| crystal | symmetry | system | method | result | measured |
|---|---|---|---|---|---|
| MgSc₂Cl₆ | Fdd2 | - | r²SCAN | largest atomic moment 0.64 μB; magnetisation 0.00 T; lead of parallel spins over the best other order -4 meV per magnetic atom | - |
| LaP₃O₉ | C222₁ | - | DD-r2SCANH with spin-orbit coupling | calculated band gap 9.77 eV | - |
| CaMnPd2O6 | C2/m | - | r2SCAN+U | density 5.05 g/cm³; energy above competing phases 173 meV/atom; states at Fermi level 0.19 per eV per atom | - |
| K2Ba(O2)2 | Ibam | - | DD-r2SCANH with spin-orbit coupling | calculated band gap 6.88 eV | - |
| LaRhH₆ | F4̄3m | - | r²SCAN | energy of formation -0.51 eV per atom | - |
| Rb₂AgBi | Cmcm | - | r2SCAN+rVV10 | density 5.25 g/cm³; energy above competing phases -13 meV/atom; cohesive energy 2.22 eV/atom | - |
| LaCoRu₂B₂ | Cmmm | - | r²SCAN | energy of formation -0.40 eV per atom | - |
| Mn2VGa | Fm-3m | - | r²SCAN | volume 13.8 Å³ per atom | volume = 14.15 Å³/atom (diffraction) |
| CsLaRhH₅ | P4/nmm | - | mBJ | calculated excess of the least direct gap over the band gap in mBJ 0.00 eV | - |
| LiMnSbO₄ | Imma | - | r2SCAN+U | net moment 0.00 μB per atom | - |
| LiCeMg₄ | F4̄3m | - | GGA-PBE | energy of formation 0.08 eV per atom | - |
| Sr₂CrRuO₆ | R3̄ | double counting: following, kelvin: 600 | PBEsol+DMFT at 600 K, paramagnetic | paramagnet's gap by DMFT 1.3 eV; paramagnet's largest lasting local moment along one axis by DMFT 2.8 μB; largest instantaneous local moment along one axis by DMFT 3.00 μB | - |
| Cu₃AgZn₄ | Im3̄m | - | r²SCAN | energy of formation -0.05 eV per atom | - |
| Nb₃SeCl₇ | P3m1 | - | HSE | calculated least direct gap 1.66 eV | - |
| CaCo2P2 | I4/mmm | - | r²SCAN | net moment 0.28 μB per atom | - |
| Cs₂CrI₄Br | I4mm | - | r2SCAN+U | density 4.02 g/cm³; energy above competing phases 56 meV/atom | - |
| GaO | P6₃/mmc | - | r2SCAN+rVV10 | volume 12.7 Å³ per atom | - |
| Sr₂HgF₆ | P3̄m1 | - | G0W0 with spin-orbit coupling | calculated band gap 5.37 eV | - |
| AgSbCl₆ | R3̄ | - | r2SCAN+rVV10 | energy of formation -0.87 eV per atom | - |
| Sr2Au3Cd14 | R-3m | - | r²SCAN | density 9.10 g/cm³; energy above competing phases -3 meV/atom; cohesive energy 1.79 eV/atom; states at Fermi level 0.33 per eV per atom | - |
| Zn₂As₂O₇ | C2/m | - | r²SCAN | density 4.99 g/cm³; energy above competing phases 10 meV/atom; cohesive energy 4.07 eV/atom | - |
| Hg₂Sb₂O₇ | Fd3̄m | - | HSE | calculated band gap 1.48 eV | - |
| K2MgSn | Cmcm | no spin | r²SCAN | volume 39.1 Å³ per atom | - |
| TlCuTe | Pnma | - | HSE | calculated band gap 0.59 eV | - |